Calculated properties

cubic FeMnRb₂C₆N₆ (Fm-3m, cubic), -0.5% [111] uniaxial strain / PBEsol / mean atomic volume: 15.1 Å³/atom
tetragonal Pd₉Fe₇ (I4/mmm, tetragonal) / EAM (force field) (remark: not the ground state; doubtful: it relaxed to a cell whose proportions differ from the given one's by over 8%) / mean atomic volume: 13.5 Å³/atom
cubic Zn₂AgLa (Fm-3m, cubic) / vdW-DF-cx / mean atomic volume: 19.8 Å³/atom
HgO (P3221), +0.75% biaxial strain in the (10-10) plane / PET-OMat-S+D3(BJ) (machine-learned potential) / mean atomic volume: 17.0 Å³/atom [lab value: unstrained HgO (Imm2): volume = 16.13 Å³/atom (diffraction)]
monoclinic GeClBr (C2/m, monoclinic) / r²SCAN+rVV10 / mean atomic volume: 28.7 Å³/atom
monoclinic Sn₅STe₄ (C2/m, monoclinic) / r2SCAN / mean atomic volume: 30.6 Å³/atom
tetragonal SnGeSi₆ (I-4, tetragonal) / r2SCAN / mean atomic volume: 22.0 Å³/atom
orthorhombic Ag₃Sr (Pmmn, orthorhombic) / HSE06 / mean atomic volume: 25.1 Å³/atom
trigonal GaSrSiH (P3m1, trigonal), +2.4% equibiaxial strain in (10-10) / rev-vdW-DF2 / mean atomic volume: 19.3 Å³/atom [lab value: unstrained GaSrSiH (P3m1): volume = 19.00 Å³/atom (diffraction)]
orthorhombic TiMg₂O₄ (Imma, orthorhombic), at p = 16 GPa / rigid-ion Morse (force field) / mean atomic volume: 10.0 Å³/atom
CrFeB8 (Pmn21), at 8 GPa / SevenNet-0 (machine-learned potential) / mean atomic volume: 7.0 Å³/atom
hexagonal InPtU (P-62m, hexagonal) / PBEsol / mean atomic volume: 20.9 Å³/atom
monoclinic HfIn₂SiO₇ (Cm, monoclinic), +1.6% [001] uniaxial strain / PBEsol / mean atomic volume: 13.6 Å³/atom
orthorhombic PdZr₂Si₂ (Immm, orthorhombic), +2% [010] uniaxial strain / PBEsol / mean atomic volume: 16.8 Å³/atom
rhombohedral Be₂SrK₂F₈ (R-3m, rhombohedral) / SevenNet-0+D3(BJ) (machine-learned potential) / mean atomic volume: 13.4 Å³/atom
rhombohedral H₄SnNCl₃ (R3, rhombohedral) / HSE06 / mean atomic volume: 20.7 Å³/atom